First-principles data

According to DFT (LDA), PbGeO3 in Cm, no. 8 (ε_[100] = +1%, uniaxial) (remark: doubtful: the gap is so narrow that the bands may be crossed or inverted) has a theoretical lowest direct band-gap energy E_dir of 0.680 eV.

At the RPBE level, MnFePt in Fmm2, no. 42 shows a magnetic moment per atom of 0.0 μB per atom.

At the DFT-PBE level, ordered AlP0.5As0.5 in R3m, no. 160 shows a directionally averaged hole effective mass (harmonic mean) of 0.310 m₀.

At the DFT (r2SCAN) level, PaBr4 in I41/amd (remark: without LO-TO splitting) shows a highest optical phonon frequency at Γ of 198 cm^-1.

At the DFT-PBE level, Er2Co3Ge5 in C2/c, no. 15 shows a heat of formation of -0.6 eV per atom.

At the DFT (LDA) level, ordered In0.5Al0.5Sb0.25P0.25As0.5 in P1, no. 1 (P1 ordering, 56% unlike pairs) (remark: doubtful: it includes the strain energy of another functional's geometry) shows a heat of formation of -0.3 eV per atom.

At the DFT-PBE level, L10 PdFe shows a magnetic moment per atom of 1.6 μB per atom. In the lab, PdFe (alloy, Fm-3m) shows a saturation moment per atom of 1.685 μB (magnetic induction).

According to DFT-PBE, HfZr2Ge2O10 in R-3m, no. 166 has a heat of formation of -2.4 eV per atom.

At the DFT-PBE level, cubic SrHfO3 in Pm-3m shows a heat of formation of -3.3 eV per atom. In the lab, SrHfO3 (monoclinic) shows a formation enthalpy of -1783.6 kJ/mol (298 K).

According to DFT (r2SCAN), SnSiO4 in Imm2 has a theoretical lowest direct band-gap energy E_dir of 3.539 eV.

According to DFT-PBE, HfMoN2 in P-3m1 has a heat of formation of -0.8 eV per atom.

According to HSE06@PBE, Ca2In2O5 in Ima2, no. 46 (under biaxial strain of +1% in the (001) plane, other dimensions fixed) has a theoretical band gap of 2.2 eV.

According to DFT (r2SCAN), cubic perovskite SrNbO3 in Pm-3m, no. 221 (cell parameters taken from BaNbO3) has a theoretical band gap of 0.0 eV.

At the DFT-PBEsol level, cubic BAs in F-43m, no. 216 shows a theoretical density of 5.212 g cm⁻³, a mean NN distance of 2.070 Å, a lattice parameter a of 4.781 Å and an average As-site bond length (4 nearest neighbors) of 2.070 Å. As measured, it has a density of 5.22 g/cm³ and a = 4.777 Å (cubic, 298 K).

At the PET-MAD-S 1.6 (machine-learned potential) level, VMoGeSi3 in Amm2, no. 38 (remark: without LO-TO splitting) shows a highest optical phonon frequency at Γ of 378 cm^-1.

According to DFT-PBE, a sheet of SnSb2Te4 has a conduction band minimum below the vacuum level of 4.3 eV.

At the AM05 level, B20 MnSi in P213 (+3% uniaxial strain along [110], other dimensions held) shows a magnetic moment per atom of 0.5 μB per atom. In experiments on unstrained MnSi (P213), the saturation moment per atom is 0.2 μB (below Curie temperature).

According to DFT-PBEsol, VO2 in Pnnm (on the lattice of MnO2) has a magnetic moment per atom of 0.0 μB per atom.

According to BLYP, C54 TiSi2 in Fddd, no. 70 (under biaxial strain of -1% in the (001) plane) has a near-Fermi-level density of states (DOS, window half-width ≈ 0.2 eV) of 0.390 states/eV per atom, a strain-induced change in total energy of 2.529 meV per atom and a direction-averaged in-plane stress σip (positive for tension) of -2.661 GPa.

At the vdW-DF-cx level, ordered MgSn0.5Si0.5N2 in I-4, no. 82 (under biaxial strain of -2% in the (001) plane) shows a directionally averaged hole effective mass (harmonic mean) of 1.181 m₀.

According to DFT (r2SCAN), InGa5N6 in P3m1 (+1.5% biaxial strain in the (0001) plane) has a lattice strain perpendicular to the (0001) planes of -0.754 %.

At the HSE06@PBE level, GeSi3O8 in C2/m (+1% biaxial strain in the (100) plane, other dimensions held) shows a theoretical band gap of 5.6 eV.

According to DFT-PBEsol, corundum-type In2O3 in R-3c (remark: doubtful: it includes the strain energy of another functional's geometry) has a heat of formation of -1.7 eV per atom. In experiments on it, the formation enthalpy is -925.92 kJ/mol (α, 298 K).

According to hybrid DFT (HSE06), a sheet of CrTe2 (remark: not the ground state) has a largest local spin magnetic moment μ_spin of 3.291 μ_B.

At the DFT (LDA) level, NaAgSe in P4/nmm, no. 129 (under biaxial strain of +0.75% in the (001) plane) shows a strain-induced change in total energy of 0.424 meV per atom and a direction-averaged in-plane stress σip (positive for tension) of 0.522 GPa.

At the optB88-vdW level, Ag2H2PCl in Pm, no. 6 shows a theoretical lowest direct band-gap energy E_dir of 0.966 eV.

According to DFT-PBEsol, HgMg2Te3 in P3m1 has a theoretical density of 5.173 g cm⁻³, a mean NN distance of 2.795 Å, a lattice parameter a of 4.586 Å, a lattice constant c of 11.14 Å and an average Mg-site bond length (4 nearest neighbors) of 2.791 Å.

At the GW (G₀W₀@PBE) level, Ba2ZrSnO6 in P4/mmm (+2.4% biaxial strain in the (110) plane) shows a theoretical lowest direct band-gap energy E_dir of 4.897 eV. In experiments on unstrained BaZr0.5Sn0.5O3 (alloy, Pm-3m), the band gap is 4.2 eV (UV-vis diffuse reflectance at room temperature).

According to DFT-PBEsol, InGa2Sb3 in Imm2 (-1% biaxial strain in the (001) plane) has a lattice parameter a of 4.372 Å, a b of 13.12 Å, a lattice constant c of 6.311 Å, a theoretical density of 5.684 g cm⁻³, a mean NN distance of 2.664 Å and a shortest Sb–X distance (X in the first shell) of 2.638 Å.

According to PBE+D3(BJ), ZnSnO2 in Imma, no. 74 has an atomic volume of 17 Å³/atom.

According to DFT (r2SCAN), TiSnS4 in Cmmm (on the lattice of HfSnS4) (remark: doubtful) has a near-Fermi-level density of states (DOS, window half-width ≈ 0.2 eV) of 0.083 states/eV per atom.

At the r2SCAN+D4 level, B2 LiAg (ε_[110] = +2%, uniaxial) shows an atomic volume of 15 Å³/atom. As measured, unstrained LiAg (Pm-3m) has a volume of 15.90 Å³/atom (diffraction).